According to GGA-PBEsol, ordered In0.5Ga0.5BN2 (P3m1) has a density of 5.777 g/cm³, a mean distance to the nearest neighbour of 1.698 Å, a lattice constant a of 2.945 Å, a lattice constant c of 10.04 Å and a mean distance from the B site to its 4 nearest neighbours of 1.713 Å.
At the GGA-PBEsol level, La2In (P63/mmc) shows a density of 7.023 g/cm³, a mean distance to the nearest neighbour of 3.297 Å, a lattice constant a of 5.542 Å, a lattice constant c of 6.980 Å and a mean distance from the La site to its first shell of neighbours of 3.567 Å. In experiments on it, a = 5.636, c = 7.065 Å (powder).
At the GGA-PBEsol level, FeCu (R-3m) shows a density of 8.751 g/cm³, a mean distance to the nearest neighbour of 2.488 Å, a lattice constant a of 2.488 Å, a lattice constant c of 12.68 Å and a mean distance from the Fe site to its 12 nearest neighbours of 2.522 Å.
At the GGA-PBEsol level, FeCoGe2 (P21) shows a density of 8.950 g/cm³, a mean distance to the nearest neighbour of 2.351 Å, a lattice constant a of 4.591 Å, a lattice constant b of 4.578 Å, a lattice constant c of 4.592 Å and a β of the conventional cell of 90.28 °.
According to PBE+D3(BJ), ScSe (P63mc) has a density of 3.954 g/cm³, a mean distance to the nearest neighbour of 2.594 Å, a lattice constant a of 3.943 Å, a lattice constant c of 7.732 Å and a shortest distance from Sc to another atom of 2.594 Å.
At the GGA-PBEsol level, Mg6S4SeTe (P3m1) shows a density of 2.692 g/cm³, a mean distance to the nearest neighbour of 2.482 Å, a lattice constant a of 4.114 Å, a lattice constant c of 20.23 Å and a mean distance from the Mg site to its 4 nearest neighbours of 2.527 Å.
According to GGA-PBE, CoPdF4 (Cmmm) has a density of 5.022 g/cm³, a mean distance to the nearest neighbour of 2.050 Å, a lattice constant a of 6.997 Å, a lattice constant b of 7.016 Å and a mean distance from the Pd site to its 6 nearest neighbours of 2.226 Å.
At the LDA level, γ-Ni shows a density of 9.723 g/cm³, a mean distance to the nearest neighbour of 2.420 Å, a lattice constant a of 3.423 Å and a mean distance from the Ni site to its 12 nearest neighbours of 2.420 Å. In the lab, Ni (Fm-3m) shows a density of 8.9 g/cm³ (fibre) and a = 3.52 Å (fcc, 298 K).
At the GGA-PBEsol level, Pb3SnTi2O9 (P4mm) shows a density of 8.418 g/cm³, a mean distance to the nearest neighbour of 2.049 Å, a lattice constant a of 3.943 Å, a lattice constant c of 12.44 Å and a mean distance from the Sn site to its 5 nearest neighbours of 2.017 Å.
According to GGA-PBEsol, ordered Co2Si0.75Ge0.25 (Pm) (collinear AFM, moments changing sign from one (010) plane to the next) has a density of 8.322 g/cm³ and a mean distance to the nearest neighbour of 2.294 Å.
According to rev-vdW-DF2, SnZnO2 (Cmc21) has a density of 6.513 g/cm³, a mean distance to the nearest neighbour of 2.040 Å, a lattice constant a of 4.424 Å, a lattice constant b of 5.018 Å, a lattice constant c of 9.926 Å and a mean distance from the Zn site to its 2 nearest neighbours of 2.036 Å.
According to GGA-PBE, ordered RuGe0.5Si0.5 (P21) has a density of 9.005 g/cm³, a mean distance to the nearest neighbour of 2.427 Å, a lattice constant a of 4.807 Å, a lattice constant b of 4.816 Å, a lattice constant c of 4.826 Å and a β of the conventional cell of 91.05 °.
At the GGA-PBEsol level, ordered BaCd0.5Hg0.5Se2 (Pmn21) shows a density of 6.314 g/cm³, a mean distance to the nearest neighbour of 2.765 Å, a lattice constant a of 4.305 Å, a lattice constant b of 7.579 Å, a lattice constant c of 14.57 Å and a mean distance from the Se site to its first shell of neighbours of 2.635 Å.
According to GGA-PBE, W2Ru (P-3m1) has a density of 16.69 g/cm³, a mean distance to the nearest neighbour of 2.696 Å, a lattice constant a of 4.423 Å, a lattice constant c of 2.753 Å and a mean distance from the Ru site to its 8 nearest neighbours of 2.738 Å.
According to GGA-PBE, YC2 (I4/mmm) has a density of 5.565 g/cm³, a mean distance to the nearest neighbour of 2.190 Å, a lattice constant a of 2.839 Å, a lattice constant c of 8.363 Å and a mean distance from the C site to its 10 nearest neighbours of 2.437 Å. Experiment gives YC2 (CaC2 type, I4/mmm) a density of 4.528 g/cm³.
According to GGA-PBEsol, BeLa3PS4 (P-43m) (+1% biaxial strain in the (001) plane) has a density of 4.296 g/cm³, a mean distance to the nearest neighbour of 2.451 Å, a shortest distance from S to its first shell of neighbours of 2.091 Å, a longest distance from S to its first shell of neighbours of 2.091 Å and a strain normal to the (001) plane of -1.104 %.
At the LDA level, Ca2AuAg (Fm-3m) shows a density of 7.222 g/cm³, a mean distance to the nearest neighbour of 3.063 Å, a lattice constant a of 7.075 Å and a mean distance from the Ca site to its 8 nearest neighbours of 3.063 Å.
According to GGA-PBEsol, Ta2Nb2WGe5 (R-3m) has a density of 10.49 g/cm³, a mean distance to the nearest neighbour of 2.576 Å, a lattice constant a of 3.663 Å, a lattice constant c of 44.72 Å and a mean distance from the Ge site to its 6 nearest neighbours of 2.587 Å.
At the GGA-PBE level, C15 Au2Na (+0.75% strain applied along the [110] axis) shows a density of 11.05 g/cm³, a mean distance to the nearest neighbour of 2.962 Å, a shortest distance from Na to its first shell of neighbours of 3.278 Å, a longest distance from Na to its first shell of neighbours of 3.448 Å and a mean transverse strain of -0.230 %.
At the GGA-PBEsol level, ordered PbGe0.5Sn0.5 (R3m) shows a density of 7.226 g/cm³, a mean distance to the nearest neighbour of 2.781 Å, a lattice constant a of 4.601 Å, a lattice constant c of 22.78 Å and a mean distance from the Pb site to its 4 nearest neighbours of 2.829 Å.
At the PBE+D3(BJ) level, CuGaBr4 (P2/m) shows a density of 5.070 g/cm³, a mean distance to the nearest neighbour of 2.563 Å, a lattice constant a of 6.101 Å, a lattice constant b of 3.756 Å, a lattice constant c of 6.472 Å and a β of the conventional cell of 90.41 °.
At the rev-vdW-DF2 level, PbGe2SiTe5 (P3m1) shows a density of 6.560 g/cm³, a mean distance to the nearest neighbour of 2.881 Å, a lattice constant a of 4.148 Å and a mean distance from the Si site to its 6 nearest neighbours of 2.854 Å.
At the GGA-PBE level, VPd3 (I4/mmm) shows a density of 10.44 g/cm³, a mean distance to the nearest neighbour of 2.726 Å, a lattice constant a of 3.880 Å, a lattice constant c of 15.65 Å and a mean distance from the V site to its 12 nearest neighbours of 2.752 Å.
According to GGA-PBEsol, ordered Ga0.5In0.5N (P-4m2) has a density of 6.627 g/cm³, a mean distance to the nearest neighbour of 2.014 Å, a lattice constant a of 3.337 Å, a lattice constant c of 4.785 Å and a mean distance from the In site to its 4 nearest neighbours of 2.140 Å.
According to GGA-PBE, La2MnAlO6 (P4/mmm) has a density of 6.602 g/cm³, a mean distance to the nearest neighbour of 2.073 Å, a lattice constant a of 3.866 Å, a lattice constant c of 7.671 Å and a mean distance from the Mn site to its 6 nearest neighbours of 1.942 Å.
At the GGA-PBEsol level, Li2TiWO6 (P4/m) shows a density of 5.378 g/cm³, a mean distance to the nearest neighbour of 1.987 Å, a lattice constant a of 5.255 Å, a lattice constant c of 3.819 Å and a mean distance from the Ti site to its 6 nearest neighbours of 1.949 Å.
At the rev-vdW-DF2 level, TiTe2 (R3m) shows a density of 6.204 g/cm³, a mean distance to the nearest neighbour of 2.787 Å, a lattice constant a of 3.741 Å, a lattice constant c of 20.07 Å and a mean distance from the Ti site to its 6 nearest neighbours of 2.790 Å. In the lab, TiTe2 (hexagonal, P-3m1) shows a density of 6.34 g/cm³.
According to GGA-PBEsol, ZnSc2O4 (Fd-3m) (biaxial ε_∥ = +2%, (001) plane) has a density of 4.350 g/cm³, a mean distance to the nearest neighbour of 2.051 Å, a shortest distance from Sc to its first shell of neighbours of 2.092 Å, a longest distance from Sc to its first shell of neighbours of 2.121 Å and a strain normal to the (001) plane of -2.026 %.
According to LDA, sphalerite-type CdSe (+1% strain applied along the [110] axis) has a density of 5.823 g/cm³, a mean distance to the nearest neighbour of 2.606 Å, a shortest distance from Se to its first shell of neighbours of 2.606 Å, a longest distance from Se to its first shell of neighbours of 2.609 Å and a mean transverse strain of -0.370 %. Experimentally, unstrained CdSe (zincblende, F-43m) has a density of 5.74 g/cm³ (300 K).
At the GGA-PBE level, Pb2ZrSnO6 (Amm2) shows a density of 8.146 g/cm³, a mean distance to the nearest neighbour of 2.123 Å, a lattice constant a of 8.271 Å, a lattice constant b of 5.909 Å, a lattice constant c of 6.009 Å and a mean distance from the Sn site to its 5 nearest neighbours of 2.081 Å.
At the GGA-PBE level, Sn5Zn3S7Se (P3m1) shows a density of 3.826 g/cm³, a mean distance to the nearest neighbour of 2.528 Å, a lattice constant a of 3.872 Å, a lattice constant c of 36.55 Å and a mean distance from the Sn site to its 4 nearest neighbours of 2.972 Å.
At the GGA-PBEsol level, ZnGa2Se4 (Fmm2) shows a density of 5.260 g/cm³ and a mean distance to the nearest neighbour of 2.440 Å. In the lab, ZnGa2Se4 (phase not stated) shows a density of 5.21 g/cm³ (defect chalcopyrite structure uncertain).